First-principles data

According to MACE-MPA-0 (machine-learned potential), AgNi4In (space group P-6m2) (remark: without LO-TO splitting) has a highest optical phonon frequency at Γ of 230 1/cm. At the DFT-PBE level, an ultrathin sheet of ordered HfS0.5Se1.5 (biaxial strain ε_∥ = +6%) shows a lowest Γ-point phonon frequency excluding acoustic modes (imaginary reported as negative) of 31.84 1/cm. According to MACE-MPA-0 (machine-learned potential), ZrCr4N5 (space group R-3m) has a bulk elastic modulus of 188 GPa. According to DFT (LDA), rubidium telluride (space group Fm-3m) has a polycrystalline Poisson's ratio ν (Hill average) of 0.329, a longitudinal wave speed c_L in a polycrystal of 2.558 km/s, an isotropic aggregate V_S of 1.292 km/s and a Debye temperature from elastic constants of 119.3 K. At the GW (G0W0 from PBE) level, ZrPtGe (space group F-43m) shows a computed band gap of 1.52 eV. According to DFT-r2SCAN, ScBa2NbO6 (space group P4/mmm) (biaxial ε_∥ = +1.6%, (001) plane) has a mean atomic volume of 14.4 Å³ per atom. At the BLYP level, CuSe (space group P42/mmc) (remark: doubtful: it includes the strain energy of another functional's geometry) shows a formation energy from the elements of -0.11 eV/atom. As measured, CuSe (P63/mmc) has a formation enthalpy of -0.205 eV/atom (298 K). According to DFT-PBE, tetragonal BaTiO3 (space group P4mm) has a lattice parameter a of 3.997 angstrom, a cell length c of 4.203 angstrom, a density ρ of 5.767 g cm⁻³ and a mean NN distance of 2.094 angstrom. Measurements on it find a = 3.995, c = 4.034 Å (tetragonal, 298 K) and a density of 6 g/cm³ (300 K). According to rSCAN, ordered Ge0.25Si0.75O2 (space group Pmmm) (+0.75% shear, axes [001] and [100]) has a computed minimum direct band gap of 4.698 eV. According to DFT-PBE, PbTi2HfS6 (space group P4/mmm) has a mean atomic volume of 20.3 Å³ per atom. At the DFT-PBE level, Cr2NiO3 (space group P-3m1) shows a formation energy from the elements of -1.01 eV/atom. According to DFT-PBE, Hf2CN (space group C2/m) (C2/m ordering) has a mean atomic volume of 12.1 Å³ per atom. At the DFT (LDA) level, CdPTe3 (space group C2/m) (remark: doubtful: it includes the strain energy of another functional's geometry) shows a formation energy from the elements of -0.03 eV/atom. At the DFT-PBE level, TiHfO4 (space group Pmma) shows a lowest Γ-point phonon frequency excluding acoustic modes (imaginary reported as negative) of 12.60 1/cm, an average ε_∞ of 2.715 and a long-wavelength refractive index n_∞ averaged over polarisation directions of 1.648. In experiments on TiHfO4 (orthorhombic, Pbcn), the refractive index is 2.08 (film, at 550 nm, as deposited, XPS Hf:Ti 0.48:0.52). At the DFT-PBE level, half-Heusler MgNiBi (space group F-43m) (remark: without LO-TO splitting) shows a highest optical phonon frequency at Γ of 215 1/cm. At the PET-OMat-S (machine-learned potential) level, Co4HfZrSi4 (space group Cmmm) shows a bulk elastic modulus of 180 GPa. According to DFT-r2SCAN, AlB2-type yttrium diboride has a DOS within ~0.2 eV of E_F of 0.283 states/eV per atom and a Fermi-surface average of v_F of 6.582 10⁵ m/s. According to WC, CdZnHf2O6 (space group R3) has an electron effective mass of 0.40 mₑ. At the DFT (LDA) level, a sheet of NbSI2 shows an E_vac − E_CBM of 5.01 eV. According to DFT-PBEsol, Mn2CuZn (space group P4/mmm) (with the lattice vectors of Mn2AuZn) has a DOS within ~0.4 eV of E_F of 0.687 states/eV per atom and a largest atomic spin magnetic moment of 3.522 μB. According to PET-OMat-S (machine-learned potential), LaYGa2O6 (space group P4/mmm) (under 6 GPa) has a mean atomic volume of 11.3 Å³ per atom. At the DFT-PBEsol level, pyrochlore lutetium pyrogermanate (space group Fd-3m) shows a mean atomic volume of 10.8 Å³ per atom. In experiments on Lu2Ge2O7 (P41212), the volume is 12.43 Å³/atom (diffraction). According to DFT-PBEsol, SnGe3O8 (space group C2/m) has a mean atomic volume of 10.4 Å³ per atom. According to DFT-PBE, Rh (space group Fm-3m) has a mean atomic volume of 14.0 Å³ per atom. Experimentally, it has a volume of 13.75 Å³/atom (diffraction).